DFT results

At the LDA level, MgCoNi2C in #123 shows a mean density of states in a window of roughly ±0.2 eV centred on EF of 0.679 states/eV per atom.

According to GGA-PBEsol, MgHgZn2Te4 in P-4m2 (remark: without LO-TO splitting) has a highest-frequency Γ mode without LO–TO splitting of 280 cm⁻¹.

At the HSE level, LaCuGa2Al4 in P4/mmm shows a C33 of 163.9 GPa, a C44 of 60.31 GPa, a Hill-averaged Poisson ratio of 0.264, an isotropic aggregate VP of 5.411 km s⁻¹, a polycrystalline transverse sound velocity of 3.063 km s⁻¹ and a Debye temperature from elastic constants of 382.1 K.

According to r²SCAN, CaLaRu2Sn2 in #99 ((001) plane strained biaxially by +3%) has a mean density of states in a window of roughly ±0.2 eV centred on EF of 0.552 states/eV per atom, an E(ε) − E(0) of 24.15 meV atom⁻¹ and a mean in-plane stress (negative in compression) of 5.100 GPa.

At the AM05 level, SrMgAgSn2 in I-4m2 (+3% uniaxial strain along [001]) shows an average volume per atom of 26.3 A^3/atom.

At the r²SCAN level, SnGeSi in P-3m1 shows an a of 4.162 angstrom, a unit cell dimension c of 10.25 angstrom, a density of 4.738 g cm⁻³ and a ⟨dNN⟩ of 2.464 angstrom.

According to r²SCAN, ordered In0.25Al0.75 in #12 has an average distance from the In site to its 12 nearest neighbors of 2.993 angstrom.

In experiments on Hf3N4 (I-43d), the volume is 10.75 Å³/atom (diffraction). At the PET-MAD-S 1.6 (machine-learned potential) level, spinel Hf3N4 shows an average volume per atom of 13.1 A^3/atom.

According to GGA-PBEsol, TaNbSiGe in Pmm2 has a density of 9.650 g cm⁻³, a ⟨dNN⟩ of 2.677 angstrom, an a of 3.188 angstrom, a b-axis lattice constant of 4.055 angstrom, a unit cell dimension c of 4.986 angstrom and an average distance from the Ta site to its 12 nearest neighbors of 2.860 angstrom.

According to SCAN, Li2Ga2Se3Te in #5 has a calculated band gap Eg of 2.42 eV.

At the r²SCAN level, Sc2HfRu2 in #164 shows a mean density of states in a window of roughly ±0.2 eV centred on EF of 0.628 states/eV per atom.

According to MACE-MPA-0 (machine-learned potential), AlInGa2P3As in #8 has a largest normal-mode wavenumber at the simulation cell's Brillouin-zone center of 411.4 cm⁻¹ and a mixing enthalpy with respect to Fmm2 In2Ga2P3As and Fmm2 Al2Ga2P3As of 1.514 meV atom⁻¹.

At the PET-MAD-S 1.6+D3(BJ) (machine-learned potential) level, CaMgBiBr in R-3m (on the lattice of CaMgBiI) (remark: without LO-TO splitting) shows a highest-frequency Γ mode without LO–TO splitting of 236 cm⁻¹.

At the PET-OMat-S (machine-learned potential) level, rock salt AlSb in #225 shows a largest normal-mode wavenumber at the simulation cell's Brillouin-zone center of 177.5 cm⁻¹.

At the GGA-PBEsol level, LiTiPtTl in #216 shows a static dielectric constant of 31.8.

At the PET-OMAD-S (machine-learned potential) level, Ru3Zr2Si in #164 shows a formation energy from the elements of -0.68 eV/atom.